Calculated properties

When monoclinic Cu2InO4Sc (#12) (+1.5% uniaxial strain along [001]) is calculated with DFT-HSE06, the theoretical smallest direct gap is 2.738 eV. We ran DFT-PBEsol on FeNiBi2 (Cmmm) (-2.4% uniaxial strain along [100]) and found that its net moment is 0.62 μB/atom. When orthorhombic HfO6Sr2Ti (#38) (-1.6% biaxial strain in the (001) plane) is calculated with DFT-PBEsol (remark: doubtful), the mean electron mass is 2.25 m_e. When rhombohedral magnesium germanium nitride (MgGeN2) (#166) is calculated with revTPSS, the mean electron mass is 0.17 m_e. We ran PET-OMAD-S (machine-learned potential) on orthorhombic InNa3Se2 (#47) and found that its volume is 31.4 Å³/atom. When a two-dimensional (2D) nanosheet of Cl4F2Zr3 (-0.75% uniaxial strain in its plane, at right angles to a shortest lattice vector) is calculated with SevenNet-l3i5 (machine-learned potential), the energy relative to the unstrained cell is 0.342 meV/atom and the uniaxial stress, positive in tension is -0.477 N/m. When tausonite (strontium titanate) (-0.8% biaxial strain in the (001) plane) is calculated with PW91, the theoretical smallest direct gap is 2.188 eV. In experiments on unstrained SrTiO3 (Pm-3m), the smallest direct gap is 3.74 eV (photoelectrolysis quantum efficiency). When cinnabar-type mercury selenide is calculated with DFT-r2SCAN, the mean electron mass is 0.54 m_e. When HgSe (F-43m) is measured, the electron mass is 0.03 m_e (density-of-states). We ran DFT-r2SCAN on T′-La2CuO4 (I4/mmm) (remark: doubtful) and found that its density of states within about 0.2 eV of the Fermi level is 0.107 states/eV per atom. We ran SevenNet-l3i5 (machine-learned potential) on Ir2Si3 (P-3m1) (remark: without LO-TO splitting) and found that its top optical phonon is 325 cm-1. When rock-salt lithium chloride is calculated with SCAN, the volume is 16.3 Å³/atom. Measurements on it find a volume of 17.00 Å³/atom (diffraction). When zinc-blende vanadium nitride (#216) is calculated with DFT-PBE (remark: not the ground state), the net moment is 0.36 μB/atom.